r2SCAN gives Ca3Al (P63/mmc) a total magnetic moment per atom of 0.0 Bohr magnetons per atom.
HSE06 gives Bi2SF4 (R-3m) a computed minimum direct band gap of 3.67 eV.
r²SCAN+rVV10 gives Cs3Sb2Cl9 (R3m) an E_f of -1.7 eV atom⁻¹.
r2SCAN gives KCuFeSe2 (Cccm) an E_f of -0.7 eV atom⁻¹.
r²SCAN+U predicts that LaCrIrO6 (P312) has a total magnetic moment per atom of 0.0 Bohr magnetons per atom.
HSE06 gives Sr2FeNbO6 (Fm-3m) a computed minimum direct band gap of 3.55 eV.
r2SCAN predicts that RhPd3Zn4 (Im-3m) has a volumetric mass density of 10.35 g cm⁻³, an energy relative to competing phases of -13 meV atom⁻¹, an energy of cohesion of 3.54 eV atom⁻¹ and a DOS at EF of 0.24 per eV per atom.
r2SCAN predicts that ScMgSi (P4/nmm) has an average volume per atom of 19 Å^3/atom.
r²SCAN+rVV10 gives CsSbBr6 (F-43m) a total magnetic moment per atom of 0.0 Bohr magnetons per atom.
r²SCAN+rVV10 predicts that Cs2AgBr4 (I4/mmm) has a total magnetic moment per atom of 0.0 Bohr magnetons per atom.
r²SCAN+U predicts that ZnV2O6 (I4/mmm) has an average volume per atom of 27 Å^3/atom. As measured, ZnV2O6 (C2) has a volume of 11.07 Å³/atom (diffraction).
PBE predicts that V2Os5AlB2 (P4/mbm) has an average volume per atom of 12 Å^3/atom.